DFT results

ordered SrHf0.5Ti0.5O3 [Fm-3m] / DFT (r2SCAN) (remark: doubtful: it includes the strain energy of another functional's geometry) / formation energy -3.5 eV per atom
ordered In0.5Ga0.25Al0.25N [Cm], neutral point defect In(Ga) (site 1 of 2), 32-atom cell, from the pure elements / PET-OMat-S (machine-learned potential) / formation energy 0.9 eV
Si2CO6 [C2] / DFT-PBEsol / lattice constant a 7.562 Å / lattice constant b 4.833 Å / lattice constant c 5.084 Å
SnSi5(010) surface [Imm2], 11.9 Å film, hydrogen-capped / DFT-PBEsol / calculated band gap 0.5 eV
disilicon dinitride oxide(110) surface [Cmc21], 4.7 Å film / PET-OMat-S (machine-learned potential) / surface energy 1.8 J/m²
RuWO5 [Amm2] / DFT-PBEsol / formation energy -1.6 eV per atom
In6Al [C2/m] / DFT (LDA) / density of states within about 0.2 eV of the Fermi level 0.450 states/eV per atom
Ca3MgSe4 [Pm-3m] / DFT-PBEsol (remark: doubtful) / static dielectric constant 26
ZrNbP [Pnma], (001) surface, 16.5 Å film / DFT-PBEsol / density of states within about 0.2 eV of the Fermi level 0.509 states/eV per atom
TiGeSi [Fdd2] / vdW-DF-C09 / density of states within about 0.4 eV of the Fermi level 0.359 states/eV per atom
MgCd4S4Te [I-4m2] / DFT-PBE / lowest optical phonon at the zone centre (negative if imaginary) 27.87 cm⁻¹
Cd2GaTaP4 [Pmm2] / DFT-PBEsol / lattice constant a 3.940 Å / lattice constant b 8.010 Å / lattice constant c 5.818 Å
Sc2GaN3 [P-3m1], In substituting for Sc, 1 in 8 / DFT-PBE / substitution energy 4.7 eV
lithium fluoride(110) surface [Fm-3m], 7.2 Å film / LDA (VWN) (remark: doubtful: it includes the strain energy of another functional's geometry) / surface energy 1.0 J/m²; vs experiment: LiF (Fm-3m): surface energy 0.34 J/m² (single crystal, solid-vapour)
Ag3Al4 [I4/mmm] / r2SCAN+rVV10 / density of states within about 0.4 eV of the Fermi level 0.287 states/eV per atom
AlBNAs [P-6m2] / PBE+D3(BJ) / lattice constant a 3.257 Å / lattice constant c 6.615 Å / density 3.463 g/cm³ / mean distance to the nearest neighbour 1.880 Å / mean distance from As to its 3 nearest neighbours 1.880 Å
Zr2CN [R-3m] / DFT (r2SCAN) / density of states within about 0.2 eV of the Fermi level 0.242 states/eV per atom / mean Fermi velocity 8.474 10⁵ m/s
Mg2Cu [Fddd] / PET-MAD-S 1.6 (machine-learned potential) / volume 18 Å³ per atom; vs experiment: volume 18.22 Å³/atom (diffraction)
V2Al5(100) surface [P4/mbm], 4.5 Å film / revPBE / calculated band gap 0.0 eV
ordered Mg0.5Zn0.5O [P3m1], point defect Cu(Zn) (site 1 of 2), 1 in 8 / RPBE / net spin moment of the cell 1 μB / largest spin moment on one atom 0.564 μB
ordered W0.75Mo0.25Te2 [Pmm2], neutral point defect Mo(W) (site 2 of 3), 24-atom cell / HSE06@PBE / calculated widest gap near the Fermi level 1.168 eV / calculated gap between filled and empty levels 1.168 eV
strontium sulfide, slab cut parallel to the (001) plane, about 12 Å thick, with Pb for the outermost Sr / DFT-PBEsol / ionization energy 4.7 eV
TaVN2(11-20) surface [P-6m2], 5.7 Å film / DFT-PBE / surface energy 2.9 J/m²
W3MoS8 [Imm2], neutral W vacancy (site 1 of 2), 24-atom cell, from the pure elements / DFT (LDA) (remark: doubtful: it includes the strain energy of another functional's geometry) / formation energy 6.9 eV